Computed values

crystal	space group	method	volume [Å³/atom]	expt.
K2MgS2	Ibam, No. 72	HSE06	28	-
BPS4	I-4, No. 82	r2SCAN+rVV10	19	BPS4 (I222): volume = 22.15 Å³/atom (diffraction)
cubic Cl3CsHg	-	r2SCAN+rVV10	29	volume = 32.20 Å³/atom (diffraction)
Ag4Ge3Te8Ti	R-3m, No. 166	r2SCAN	25	-